| crystal | symmetry | system | theory | remark | result | measured |
|---|---|---|---|---|---|---|
| ordered CaHf0.5Zr0.5O3 | Fm-3m | - | AM05 | - | calculated band gap 3.45 eV | - |
| CuTi | P-6m2 | at 2.5 GPa | PBEsol | - | volume 13.5 Å³ per atom | CuTi (P4/mmm) at ambient pressure: volume 14.08 Å³/atom (diffraction) |
| AlInN3Sc | P3m1 | shear strain of +1.8% between the [1-100] and [0001] directions | AM05 | - | mean electron effective mass 0.46 electron masses | - |
| scandium(III) nitride (ScN) | P63/mmc | starting prototype: NiAs | PBE | - | bulk modulus 185 GPa | ScN (Fm-3m): bulk modulus 221 GPa (powder, synchrotron XRD in a diamond anvil cell to 53.9 GPa) |
| BiSb3Se3Te3 | - | 2D sheet, uniaxial ΔL/L_0 = +1% along the in-plane direction orthogonal to a shortest lattice vector | LDA | doubtful | ionization potential 5.75 eV | - |
| AgNiVF6 | P321 | - | PBE+U | - | lattice constant a 9.284 Å; lattice constant c 4.715 Å | - |
| SSeTa | P-6m2 | - | PW91 | - | density of states within about 0.2 eV of the Fermi level 0.793 states/eV per atom | - |
| AlBNP | P-6m2 | - | rVV10 | without LO-TO splitting | highest zone-center phonon frequency 994 cm⁻¹ | - |
| orthorhombic lanthanum dititanate | Cmc21 | -2.4% uniaxial strain parallel to [010] | PBEsol | - | lattice constant a 3.915 Å; lattice constant b 24.82 Å; lattice constant c 5.556 Å; density 5.973 g/cm³; mean distance to the nearest neighbour 1.968 Å; shortest distance from O to its first shell of neighbours 1.783 Å | unstrained La2Ti2O7 (P21): density 5.6 g/cm³ |
| AsGeLa | I-4m2 | - | MACE-MPA-0 (machine-learned potential) | - | formation energy -0.81 eV per atom | - |
| SnGeSi2O8 | C2 | - | PBE+D3(BJ) | - | hole mass (harmonic mean over directions) 2.769 m_e | - |
| Nb3S8V3 | Pm | (100) biaxial strain, ε = +2.4% | MACE-MPA-0 (machine-learned potential) | - | energy relative to the unstrained cell 9.447 meV/atom; mean in-plane stress, positive in tension 3.263 GPa | - |
| Ag4AlCu3 | Pmm2 | (100) plane strained biaxially by +3%, remaining dimensions unchanged | PBEsol | - | density of states within about 0.2 eV of the Fermi level 0.302 states/eV per atom; energy relative to the unstrained cell 20.58 meV/atom; mean in-plane stress, positive in tension 7.231 GPa | - |
| AgZr3 | Pm-3m | - | r²SCAN | - | lowest optical phonon at the zone centre (negative if imaginary) 102.3 cm⁻¹ | - |
| CsCl-type AuLi | Pm-3m | - | MS2 | - | volume 14.4 Å³ per atom | - |
| Hf2ZrTiO8 | Pmm2 | +1% biaxial strain in the (001) plane | PBE | - | calculated smallest direct gap 3.491 eV | - |
| ClCsCuI | P4/mmm | - | PBEsol | - | lowest optical phonon at the zone centre (negative if imaginary) -129.7 cm⁻¹ | - |
| Fe6Co | C2/m | -0.8% biaxial strain in the (001) plane | PET-OMat-S (machine-learned potential) | - | volume 11.3 Å³ per atom | - |
| Al4BN6Y | P3m1 | - | r²SCAN | - | calculated smallest direct gap 3.097 eV | - |
| GaSbSeTe2 | - | 2D sheet | HSE06 | - | calculated smallest direct gap 1.614 eV | - |
| ordered Hg0.5Mg0.5S | P3m1 | - | MACE-MPA-0 (machine-learned potential) | without LO-TO splitting | highest zone-center phonon frequency 301 cm⁻¹ | - |
| AgCuZr4 | C2/m | (010) biaxial strain, ε = +0.75% | MACE-MPA-0 (machine-learned potential) | - | energy relative to the unstrained cell 1.097 meV/atom; mean in-plane stress, positive in tension 1.142 GPa | - |
| wurtzite-derived zinc silicon nitride | - | +0.5% uniaxial strain parallel to [100] | PBE | - | calculated smallest direct gap 3.510 eV | - |
| O6Pb2SnZr | P4/mmm | - | PBE | - | calculated band gap 2.32 eV | - |
| BiGaAl2Sb4 | P-4m2 | - | RPBE | - | formation energy -0.05 eV per atom | - |
| AsCuH2O4 | Pna21 | -1.5% uniaxial strain parallel to [010] | PBE | - | lattice constant a 7.185 Å; lattice constant c 7.121 Å; density 3.291 g/cm³; mean distance to the nearest neighbour 1.377 Å; shortest distance from O to its first shell of neighbours 1.004 Å; longest distance from O to its first shell of neighbours 1.714 Å | - |
| WMoIrCoCu4 | Amm2 | -1% biaxial strain in the (001) plane | r²SCAN | - | density of states within about 0.2 eV of the Fermi level 0.904 states/eV per atom; energy relative to the unstrained cell 2.552 meV/atom; mean in-plane stress, positive in tension -2.886 GPa | - |
| BGa5P6 | Cm | - | r²SCAN | - | calculated band gap 1.46 eV | - |
| LaO6RuSr2 | R-3 | - | PBE0@PBE | - | calculated band gap 3.06 eV | - |
| AlAs2B3N2 | P3m1 | - | LDA | - | density of states within about 0.2 eV of the Fermi level 0.218 states/eV per atom | - |
| GeN2Zr | P-6m2 | - | PET-OMAD-S (machine-learned potential) | - | elastic constant C11 73.77 GPa; elastic constant C12 285.8 GPa; elastic constant C13 39.64 GPa; elastic constant C33 275.4 GPa; elastic constant C44 44.47 GPa | - |
| wurtzite CdTe | P63mc | - | PBE | doubtful | mean electronic relative permittivity 8.667; long-wavelength refractive index (mean over directions) 2.944 | CdTe (F-43m): refractive index 2.74 (single crystal, average index); CdTe (zincblende, F-43m): electronic permittivity 7.1 (300 K) |